First-principles data

triclinic Mg6 Ni1 [P-1] by DFT (r2SCAN) -> shear modulus of elasticity 29.6 GPa, modulus of elasticity 73.3 GPa, Poisson coefficient 0.24, theoretical density 2.47 g/cm3, modulus of hydrostatic compression 46.4 GPa, universal anisotropy 2.8
monoclinic Br3 Cr1 In1 [P2_1/c] by r²SCAN+U+rVV10 -> shear modulus of elasticity 10.2 GPa, modulus of elasticity 26.0 GPa, Poisson coefficient 0.28, theoretical density 4.77 g/cm3, modulus of hydrostatic compression 19.1 GPa, universal anisotropy 0.87
monoclinic Ge1 O6 Pt2 [C2/m] by r²SCAN+rVV10 -> shear modulus of elasticity 57.0 GPa, modulus of elasticity 142 GPa, Poisson coefficient 0.24, theoretical density 9.02 g/cm3, modulus of hydrostatic compression 53.3 GPa, universal anisotropy 9.4
rhombohedral Ge1 Rh3 Y2 [R-3m] by DFT (r2SCAN) -> shear modulus of elasticity 54.6 GPa, modulus of elasticity 146 GPa, Poisson coefficient 0.34, theoretical density 8.77 g/cm3, modulus of hydrostatic compression 148 GPa, universal anisotropy 1.2
orthorhombic Cu2 Zn1 [Cmcm] by DFT (r2SCAN) -> shear modulus of elasticity 48.5 GPa, modulus of elasticity 131 GPa, Poisson coefficient 0.35, theoretical density 8.83 g/cm3, modulus of hydrostatic compression 144 GPa, universal anisotropy 0.49 [experiment: Cu2 Zn1 (phase not stated): Young's modulus = 99.665 GPa (transverse vibrations)]
hexagonal In4 Pt3 Sr2 [P-62m] by DFT (r2SCAN) -> shear modulus of elasticity 24.4 GPa, modulus of elasticity 66.4 GPa, Poisson coefficient 0.36, theoretical density 9.49 g/cm3, modulus of hydrostatic compression 78.9 GPa, universal anisotropy 0.08
triclinic F6 In1 Pt1 [P-1] by DFT (r2SCAN) -> shear modulus of elasticity 19.3 GPa, modulus of elasticity 48.5 GPa, Poisson coefficient 0.26, theoretical density 6.35 g/cm3, modulus of hydrostatic compression 30.3 GPa, universal anisotropy 4.9
Y3Co3Al [Cmcm] by DFT (r2SCAN) -> shear modulus of elasticity 30.2 GPa, modulus of elasticity 80.6 GPa, Poisson coefficient 0.33, theoretical density 5.72 g/cm3, modulus of hydrostatic compression 80.0 GPa, universal anisotropy 0.18
monoclinic Ag1 Al2 Mg2 [C2/m] by DFT (r2SCAN) -> shear modulus of elasticity 23.7 GPa, modulus of elasticity 63.4 GPa, Poisson coefficient 0.34, theoretical density 3.78 g/cm3, modulus of hydrostatic compression 62.6 GPa, universal anisotropy 4.2
orthorhombic Mo3 P2 V1 [Immm] by DFT (r2SCAN) -> shear modulus of elasticity 125 GPa, modulus of elasticity 321 GPa, Poisson coefficient 0.28, theoretical density 8.09 g/cm3, modulus of hydrostatic compression 244 GPa, universal anisotropy 0.32
hexagonal In2 N2 Sr1 [P6_3/mmc] by DFT (r2SCAN) -> shear modulus of elasticity 63.0 GPa, modulus of elasticity 156 GPa, Poisson coefficient 0.24, theoretical density 6.52 g/cm3, modulus of hydrostatic compression 98.5 GPa, universal anisotropy 0.29
tetragonal Fe5 Ni4 [I4/mmm] by DFT (r2SCAN) -> shear modulus of elasticity 60.5 GPa, modulus of elasticity 164 GPa, Poisson coefficient 0.36, theoretical density 8.38 g/cm3, modulus of hydrostatic compression 191 GPa, universal anisotropy 2.9
tetragonal Au2 Pd1 Sc3 [P4/mmm] by DFT (r2SCAN) -> shear modulus of elasticity 38.0 GPa, modulus of elasticity 103 GPa, Poisson coefficient 0.35, theoretical density 9.31 g/cm3, modulus of hydrostatic compression 118 GPa, universal anisotropy 0.26
EuH2 [P63/mmc] by DFT (r2SCAN) -> shear modulus of elasticity 31.5 GPa, modulus of elasticity 78.1 GPa, Poisson coefficient 0.24, theoretical density 6.78 g/cm3, modulus of hydrostatic compression 48.0 GPa, universal anisotropy 0.28 [experiment: EuH2 (Pnma): bulk modulus = 39.9 GPa (powder, compression in helium)]
tetragonal Co4 Ru1 Sc5 [P4/mmm] by DFT (r2SCAN) -> shear modulus of elasticity 66.2 GPa, modulus of elasticity 164 GPa, Poisson coefficient 0.24, theoretical density 5.94 g/cm3, modulus of hydrostatic compression 107 GPa, universal anisotropy 0.20
Ca2AsP [P-6m2] by r²SCAN+rVV10 -> shear modulus of elasticity 35.6 GPa, modulus of elasticity 87.1 GPa, Poisson coefficient 0.22, theoretical density 3.10 g/cm3, modulus of hydrostatic compression 51.7 GPa, universal anisotropy 0.09